DFT results

TiSi₄C₅ [I4̄m2, No. 119] by optB88-vdW => calculated smallest valence-to-conduction band gap at the same k-point 1.275 eV
dibismuth tetroxide (BiO₂) [C2/c, No. 15], +2% [001] uniaxial strain by DFT-HSE06 => calculated smallest valence-to-conduction band gap at the same k-point 2.300 eV, strain energy 1.585 meV/atom, stress along the uniaxial loading direction (positive for tension) 2.675 GPa [experiment: unstrained BiO2 (monoclinic, C2/c): optical gap 2.0 eV (powder, UV-Vis diffuse reflectance)]
HfO2 [P42/nmc] by DD-RSH-CAM => calculated smallest valence-to-conduction band gap at the same k-point 7.399 eV [experiment: HfO2 (phase not stated): smallest direct gap 5.9 eV]
SrTiF6 [Fm-3m] by HSE12 => calculated smallest valence-to-conduction band gap at the same k-point 7.820 eV
PbSr₄Te₅ [I4/mmm, No. 139] by evGW0@r2SCAN => calculated smallest valence-to-conduction band gap at the same k-point 2.009 eV
Co₄V₄SiGe₃ [P4̄3m, No. 215], at 4 GPa by revM11 => calculated smallest valence-to-conduction band gap at the same k-point 6.396 eV
Sn₄S₇Se [Cm, No. 8] by HISS => calculated smallest valence-to-conduction band gap at the same k-point 2.066 eV
Au2CdSiSe3Te [Cm] by TASK => calculated smallest valence-to-conduction band gap at the same k-point 0.810 eV
InKS [P2₁/m, No. 11], +3% equibiaxial strain in (001) by WC => calculated smallest valence-to-conduction band gap at the same k-point 1.314 eV
AgMn2InTe4 [I-42m], +1.5% biaxial strain in the (001) plane, other dimensions held by DFT-HSE06 => calculated smallest valence-to-conduction band gap at the same k-point 1.969 eV, largest atomic spin magnetic moment 4.636 Bohr magnetons, strain energy 3.869 meV/atom, average in-plane normal stress (+ tensile, − compressive) 1.195 GPa
silver(I) cyanide (AgCN) [P6mm, No. 183] by HSE06+D3(BJ) => calculated smallest valence-to-conduction band gap at the same k-point 3.442 eV, hole effective mass (harmonic mean over directions) 1.163 m0
ScGeSbSe₄ [R3m, No. 160] by optB86b-vdW => calculated smallest valence-to-conduction band gap at the same k-point 0.212 eV
AlHg₂AgSe₃S [Cm, No. 8] by DFT-HSE06 => calculated smallest valence-to-conduction band gap at the same k-point 1.097 eV, hole effective mass (harmonic mean over directions) 0.339 m0
AgScS₂ [P3m1, No. 156] by B3PW91 => calculated smallest valence-to-conduction band gap at the same k-point 3.399 eV
ilmenite-type lithium metaniobate [R3̄, No. 148], strained +4.5% in shear between [11̄00] and [112̄0] by DFT-PBEsol => calculated smallest valence-to-conduction band gap at the same k-point 3.817 eV [experiment: unstrained LiNbO3 (R3c): smallest direct gap 4.12 eV (optical absorption)]
strontium disulfide (SrS₂) [C2/c, No. 15], same cell size and shape as SrSe₂ by HSE12 => calculated smallest valence-to-conduction band gap at the same k-point 3.046 eV